According to vdW-DF-C09, In3Co3Pd4Ni2 (P3m1) (remark: doubtful: it includes the strain energy of another functional's geometry) has an energy of formation of 0.00 eV/atom.

At the PBEsol level, ZnIrCrTi (F-43m) (spins parallel) shows a net moment of 0.72 μB/atom.

At the MACE-MPA-0 (machine-learned potential) level, MoScCa2O6 (C2/m) (remark: without LO-TO splitting) shows a top optical phonon of 729 cm-1.

At the LDA level, simple cubic Sb shows a volume of 28.9 Å³/atom. Measurements on it find a volume of 31.55 Å³/atom (diffraction).